Lattice constant c, by material and method

Li8N2Te (I41md): calculated: r²SCAN 10.19 Å | experiment: 10.284 Å (powder, X-ray and neutron diffraction); 10.287 Å (293 K, powder X-ray diffraction)
4H-Ge (P63/mmc): calculated: PBE 13.33 Å; r²SCAN 13.14 Å; HSE06 13.16 Å | experiment: 13.107 Å (4-layer polytype, powder X-ray diffraction refinement)
BaMg4Ge3 (P4/mmm): calculated: r²SCAN 8.733 Å | experiment: 8.746 Å
NdBi2O4Br (P4/mmm): calculated: PBE 9.407 Å; PBEsol 9.092 Å | experiment: 9.219 Å (diffraction)
U2Co3Si (P63/mmc): calculated: PBEsol 7.436 Å | experiment: 7.585 Å (MgZn2 type)
PrCuSb2 (P4/nmm): calculated: PBEsol 9.747 Å | experiment: 10.164 Å (diffraction)
Tc2Al (I4/mmm): calculated: PBEsol 9.47 Å | experiment: 9.5 Å (MoSi2 type); 9.476 Å (MoSi2 type)
HgCoC4N4Se4 (I-4): calculated: r²SCAN 4.88 Å; PBEsol 4.859 Å; HSE06 5.37 Å | experiment: 4.621 Å (X-ray diffraction)